DFT results

At the r2SCAN+D3(BJ) level, CsOsF6 in R-3m shows a volume per atom of 18.2 A^3/atom. At the HSE06 hybrid DFT level, Ru5Ni in P-6m2, #187 shows a volume per atom of 12.8 A^3/atom. According to r2SCAN meta-GGA, BaSrHf2O6 in R3, #146 (pressure: 2.5 GPa) has a volume per atom of 15.1 A^3/atom. At the r2SCAN+D3(BJ) level, BaHOI in P6_3mc, #186 shows a volume per atom of 26.1 A^3/atom. According to HSE06 hybrid DFT, YPt in Cmcm has a volume per atom of 22.1 A^3/atom. According to rSCAN, MgPtCuIn in F-43m, #216 has a volume per atom of 16.3 A^3/atom. At the DFT-LDA level, MgB2SeS3 in Cm, #8 (+2.25% biaxial strain parallel to (100)) shows a volume per atom of 17.5 A^3/atom. At the DFT (PBEsol) level, GaAlIn2PAs3 in Pmm2, #25 shows a volume per atom of 24.6 A^3/atom. According to SevenNet-0 (machine-learned potential), YZrPb in P4/nmm, #129 has a volume per atom of 27.3 A^3/atom. At the r2SCAN meta-GGA level, ZrTa2Rh9 in P-3m1, #164 (uniaxial strain ∥ [11-20]: -2%) shows a volume per atom of 14.5 A^3/atom. According to SevenNet-l3i5 (machine-learned potential), stannite-type Cu2CoSiS4 (remark: not the ground state) has a volume per atom of 17.7 A^3/atom. Measurements on it find a volume of 17.87 Å³/atom (diffraction). At the r2SCAN meta-GGA level, Ba2Y2AsP in Imma shows a volume per atom of 36.8 A^3/atom. According to optPBE-vdW, CdGaSbS in R3m, #160 has a volume per atom of 28.4 A^3/atom. According to SG4, In5GaP4Sb2 in C222 (+0.5% uniaxial strain along [010]) has a volume per atom of 27.1 A^3/atom. At the AM05 level, B2 InLa shows a volume per atom of 29.7 A^3/atom. At the PET-OMAD-S+D3(BJ) (machine-learned potential) level, Cd2Mg3S2Te3 in R3m, #160 shows a volume per atom of 28.4 A^3/atom. At the r2SCAN meta-GGA level, BaSe3 in P4/mbm shows a volume per atom of 27.3 A^3/atom. In experiments on BaSe3 (P-421m), the volume is 28.15 Å³/atom (diffraction). At the DFT (PBEsol) level, Cu2ZnIn2Se5 in Cm, #8 shows a volume per atom of 23.7 A^3/atom. According to PET-MAD-S 1.6+D3(BJ) (machine-learned potential), Al3NAs2 in I-4m2, #119 has a volume per atom of 17.6 A^3/atom. At the PBEsol0 level, MgTe in P4_2/mnm, #136 shows a volume per atom of 34.5 A^3/atom. Experiment gives MgTe (P63mc) a volume of 33.00 Å³/atom (diffraction). According to DFT (PBEsol), SrTiN2 in P4/nmm, #129 has a volume per atom of 14.2 A^3/atom. At the r2SCAN meta-GGA level, Y6SnGeC2 in Fm-3m, #225 shows a volume per atom of 22.8 A^3/atom. At the rSCAN level, LiGaSi in P6_3/mmc, #194 shows a volume per atom of 19.3 A^3/atom. Experiment gives LiGaSi (F-43m) a volume of 18.83 Å³/atom (diffraction). According to HSE06 hybrid DFT, K2PdS2 in Cmc2_1, #36 has a volume per atom of 25.1 A^3/atom.